Computed values

Calculations on Sc3CoIn2 (space group P4/mmm) (+2.4% biaxial strain in the (110) plane) with PBEsol yield a net magnetization of 0.0 μ_B/atom.
Calculations on Ba2Sr2Cu (space group P4/mmm, no. 123) with PBEsol yield a volume of 47 A^3/atom.
Calculations on La3AuAl3Si2 (space group P-62m, no. 189) with PBEsol yield an electrical resistivity at 300 K of 122 μΩ cm.
With SCAN, we obtain for Na2GeClBr3 (space group Immm) a theoretical minimum vertical band gap of 1.259 eV.
With HSE06, we obtain for HfTaZnGa (space group I-4m2, no. 119) a volume of 17 A^3/atom.
With HISS+SOC, we obtain for ZrS3 (space group P21/m, no. 11) (+3% uniaxial strain along [010], other dimensions held) a theoretical minimum vertical band gap of 2.604 eV. Experiment gives unstrained ZrS3 (ZrSe3 type, P21/m) a smallest direct gap of 2.57 eV (single crystal, E perpendicular to b, optical absorption).
With PET-MAD-S 1.6 (machine-learned potential), we obtain for CaRh4P3 (space group P4/mmm) (remark: without LO-TO splitting) a highest optical phonon frequency at Γ of 385 cm-1.
Calculations on chalcopyrite CuInS2 (space group I-42d, no. 122) (-3% biaxial strain in the (100) plane, other dimensions held) with PBEsol (remark: without LO-TO splitting) yield a highest optical phonon frequency at Γ of 352 cm-1. Experiment gives unstrained CuInS2 (I-42d) a highest zone-centre phonon of 328 cm⁻¹ (infrared spectroscopy).